Simulation summary

According to PBE+U, the silver manganese molybdenum oxide AgMnMo2O8 (P2/c, no. 13) has an average volume per atom of 12 Å3/atom. According to PET-OMat-S+D3(BJ) (machine-learned potential), the barium strontium titanium oxide BaSrTi2O6 (Amm2, no. 38) has an average volume per atom of 13 Å3/atom. According to r2SCAN meta-GGA, rock-salt LiCl (Fm-3m, no. 225) has an average volume per atom of 16 Å3/atom. Experiment gives LiCl (Fm-3m) a volume of 17.00 Å³/atom (diffraction). According to GGA-PBEsol, β′-MoO3 (P21/c) (-1% biaxial strain in the (001) plane) has an average volume per atom of 13 Å3/atom. Measurements on unstrained MoO3 (P21/c) find a volume of 13.34 Å³/atom (diffraction). At the PET-MAD-S 1.6+D3(BJ) (machine-learned potential) level, the indium gallium arsenide In5GaAs6 (P-4m2, no. 115) shows an average volume per atom of 27 Å3/atom. According to rev-vdW-DF2, 2H-WTe2 ((0001) plane strained biaxially by -0.75%) has an average volume per atom of 25 Å3/atom. At the PET-OMAD-S (machine-learned potential) level, rock-salt TiN (Fm-3m) (-0.5% uniaxial strain along [110]) shows an average volume per atom of 9 Å3/atom. Experiment gives unstrained TiN (Fm-3m) a volume of 9.49 Å³/atom (diffraction). According to PET-OMat-S (machine-learned potential), AlWMo2 intermetallic (P2/m, no. 10) ((100) plane strained biaxially by +1.6%) has an average volume per atom of 16 Å3/atom. According to SevenNet-l3i5 (machine-learned potential), HgS (P63mc) (+1% uniaxial strain along [11-20]) has an average volume per atom of 27 Å3/atom. In experiments on unstrained HgS (F-43m), the volume is 25.05 Å³/atom (diffraction). At the GGA-PBEsol level, NiAg2Al5 intermetallic (Pmm2, no. 25) shows an average volume per atom of 15 Å3/atom. According to GGA-PBEsol, the manganese indium carbide Mn3InC (Pm-3m, no. 221) (AFM, alternating (111) planes) has an average volume per atom of 12 Å3/atom. According to r2SCAN meta-GGA, the strontium chromium arsenide SrCr2As2 (I4/mmm, no. 139) (uniaxially strained by +3.6% along [001]) (remark: doubtful: it relaxed to a cell whose proportions differ from the given one's by over 8%) has an average volume per atom of 21 Å3/atom. At the PBE+D3(BJ) level, In4TeSeS2 (R3m, no. 160) shows an average volume per atom of 29 Å3/atom. At the optB88-vdW level, CdHgSe2 (P3m1) shows an average volume per atom of 31 Å3/atom. According to GGA-PBE, Hf2ZrV intermetallic (Imm2, no. 44) ((001) plane strained biaxially by +0.5%) has an average volume per atom of 21 Å3/atom. At the GGA-PBEsol level, the gallium aluminum arsenide GaAlAs2 (P2/m, no. 10) shows an average volume per atom of 23 Å3/atom. At the PBE+D3(BJ) level, CdSCl (P21/m) shows an average volume per atom of 22 Å3/atom. According to GGA-PBEsol, the lanthanum nickel zinc arsenide La2NiZnAs4 (P-4m2, no. 115) (4 GPa) has an average volume per atom of 19 Å3/atom. According to SCAN, HfSiO4 (F-43m, no. 216) has an average volume per atom of 23 Å3/atom. When HfSiO4 (I41/amd) is measured, the volume is 10.73 Å³/atom (diffraction). At the DFT-LDA level, the lead tin titanium oxide Pb3SnTi2O9 (Cm, no. 8) (uniaxially strained by -1% along [010]) (remark: doubtful: the cell may not be fully relaxed) shows an average volume per atom of 12 Å3/atom. At the PET-OMAD-S+D3(BJ) (machine-learned potential) level, K2O6BrCl (R3m, no. 160) (uniaxially strained by +2.4% along [1-100]) shows an average volume per atom of 16 Å3/atom. According to GGA-PBEsol, Chevrel-phase Mo6PbS8 ((0001) plane strained biaxially by -1.5%) has an average volume per atom of 18 Å3/atom. In the lab, unstrained Mo6PbS8 (R-3) shows a volume of 18.63 Å³/atom (diffraction). At the MACE-MPA-0+D3(BJ) (machine-learned potential) level, WMoSe4 (Pmma) (+2% biaxial strain in the (100) plane) shows an average volume per atom of 21 Å3/atom. At the SevenNet-0 (machine-learned potential) level, the iron antimonide FeSb (P63/mmc, no. 194) shows an average volume per atom of 17 Å3/atom. According to GGA-PBEsol, the manganese selenide MnSe (P63/mmc, no. 194) has an average volume per atom of 18 Å3/atom. When MnSe (P63mc) is measured, the volume is 24.70 Å³/atom (diffraction). According to PET-OMAD-S (machine-learned potential), Zn4SSe2Te (I-4, no. 82) has an average volume per atom of 23 Å3/atom. At the GGA-PBEsol level, the barium zirconium tin oxide Ba3ZrSn2O9 (P-3m1, no. 164) shows an average volume per atom of 14 Å3/atom. According to SevenNet-0 (machine-learned potential), the lead niobium titanium oxide Pb2NbTiO6 (P4/mmm, no. 123) has an average volume per atom of 13 Å3/atom. At the GGA-PBEsol level, Fe6GeSi (P4/mmm) (+1% biaxial strain in the (001) plane) shows an average volume per atom of 11 Å3/atom. According to PET-MAD-S 1.6 (machine-learned potential), the yttrium scandium indium nitride YSc2In3N6 (C2/m, no. 12) ((010) plane strained biaxially by +0.5%) has an average volume per atom of 13 Å3/atom. At the PBE+D3(BJ) level, PbCdSSe (P-6m2, no. 187) shows an average volume per atom of 32 Å3/atom. At the GGA-PBE level, Cd2Zn2S3Se (Pm) shows an average volume per atom of 24 Å3/atom.